Computed values

Al₂BaC₂ in P3̄m1 (cell parameters taken from SrAl₂C₂) was studied in r2SCAN+D3(BJ), where its density of states within about 0.2 eV of the Fermi level equals 0.143 states/eV per atom.

C₄CrSi₂W in P3m1 (cell parameters taken from WMoSi₂C₄) was studied in vdW-DF-cx, where its density of states within about 0.2 eV of the Fermi level equals 0.406 states/eV per atom, its spin polarisation near the Fermi level equals 9.36 % and its largest spin moment on one atom equals 1.949 μB.

LaAg2Al2 in I4/mmm was studied in HSEsol, where its density of states within about 0.2 eV of the Fermi level equals 0.448 states/eV per atom.

Within r2SCAN-L, Re3Sn in Pm-3n is found to have a density of states within about 0.2 eV of the Fermi level of 1.062 states/eV per atom.

Within optB88-vdW, CoMn in Pmma (biaxial ε∥ = -0.5%, (001) plane) is found to have a density of states within about 0.2 eV of the Fermi level of 1.000 states/eV per atom, a mean Fermi velocity of 2.791 10⁵ m/s, an energy relative to the unstrained cell of 0.981 meV/atom and a mean in-plane stress, positive in tension of -3.031 GPa.

Within GGA-PBEsol, MnRh2 in C2/m (on the lattice of MnPd2) is found to have a density of states within about 0.2 eV of the Fermi level of 1.369 states/eV per atom, a spin polarisation near the Fermi level of 41.29 % and a largest spin moment on one atom of 3.361 μB.

Within r2SCAN+rVV10, NiSn₂YZn in I4̄m2 (cell parameters taken from YZnNiGe₂) is found to have a density of states within about 0.2 eV of the Fermi level of 0.196 states/eV per atom.

As measured, FePt (P4/mmm) has an ordered moment of 2.8 μB (for Fe). FePt in P4/nmm was studied in AM05, where its density of states within about 0.2 eV of the Fermi level equals 0.757 states/eV per atom, its mean Fermi velocity equals 3.958 10⁵ m/s, its spin polarisation near the Fermi level equals -33.04 % and its largest spin moment on one atom equals 2.838 μB.

NSiTi₂ in R3m was studied in PBEsol+SOC, where its density of states within about 0.2 eV of the Fermi level equals 0.321 states/eV per atom and its mean Fermi velocity equals 5.315 10⁵ m/s.

Ga₂NbTa₂ in P4/mbm was studied in LDA, where its density of states within about 0.2 eV of the Fermi level equals 0.346 states/eV per atom.

PtRh in Pm3̄m was studied in GGA-PBEsol, where its density of states within about 0.2 eV of the Fermi level equals 1.621 states/eV per atom, its mean Fermi velocity equals 3.463 10⁵ m/s, its Drude plasma energy (mean over directions) equals 7.771 eV and its resistivity times mean free path, ρλ (mean over directions) equals 4.748 10⁻¹⁶ Ω m².

MoP in P6₃/mmc was studied in GGA-PBEsol, where its density of states within about 0.2 eV of the Fermi level equals 0.432 states/eV per atom.

MoNbSiTi in P4mm was studied in rev-vdW-DF2, where its density of states within about 0.2 eV of the Fermi level equals 0.799 states/eV per atom and its mean Fermi velocity equals 3.309 10⁵ m/s.

AuNi₄Sn₃ in P4/mmm was studied in OFR2, where its density of states within about 0.2 eV of the Fermi level equals 0.449 states/eV per atom.

Sc2IrCo in Fm-3m was studied in r²SCAN, where its density of states within about 0.2 eV of the Fermi level equals 0.346 states/eV per atom, its mean Fermi velocity equals 5.248 10⁵ m/s, its spin polarisation near the Fermi level equals 12.67 % and its largest spin moment on one atom equals 1.307 μB.

inverse Heusler Mn₂RuSn (cell parameters taken from Mn₂FeSn) was studied in GGA-PBEsol (remark: doubtful), where its density of states within about 0.2 eV of the Fermi level equals 0.433 states/eV per atom, its mean Fermi velocity equals 2.235 10⁵ m/s, its spin polarisation near the Fermi level equals 90.99 % and its largest spin moment on one atom equals 2.878 μB.